DFT results

| crystal | symmetry | system | measured | theory | ionisation energy [eV] |
|---|---|---|---|---|---|
| orthorhombic Sb2Se3 | Pnma | sheet, 2 layers | Sb2Se3 (orthorhombic, Pbnm setting, Pnma): ionisation energy = 5.13 eV ((100) face, XPS valence band edge and secondary electron cut-off) | rev-vdW-DF2 | 5.21 |
| AlOCl | Pmmn | sheet, 2 layers | - | rev-vdW-DF2 | 8.00 |
| LuF3 (lutetium(III) fluoride) | P-3m1, trigonal | (11-20) facet, film thickness 3.9 Å | - | GGA-PBEsol | 8.78 |
| Sn6Ge3PbSi2 | C2 | (100) surface, 13.3 Å film | - | GGA-PBE | 4.44 |
| Na6SiTe | P-6m2, hexagonal | (11-20) facet, film thickness 5.3 Å | - | GGA-PBE | 1.71 |
| Ge2SeSnTe2 | Cm, monoclinic | (010) facet, film thickness 6.3 Å | - | LDA | 4.81 |
| GeSb4Se8Sn | C2/m, monoclinic | sheet, 2L | - | r2SCAN+rVV10 | 5.34 |
| S2SeZn3 | R3m, rhombohedral | (11-20) facet, film thickness 3.9 Å | - | LDA | 6.25 |
| InSeTeY | R3m, rhombohedral | (11-20) facet, film thickness 8.4 Å | - | LDA | 4.28 |
| AsGa2InP2 | Imm2, orthorhombic | (100) facet, film thickness 4.0 Å | - | GGA-PBE | 5.37 |
| MgS2 | R-3m, rhombohedral | (11-20) facet, film thickness 3.9 Å | - | HSE | 6.31 |
| HfO2 (hafnium(IV) oxide) | - | (101) film, ≈9 Å thick, O → Se substitution at the outermost O sites | - | GGA-PBEsol | 5.83 |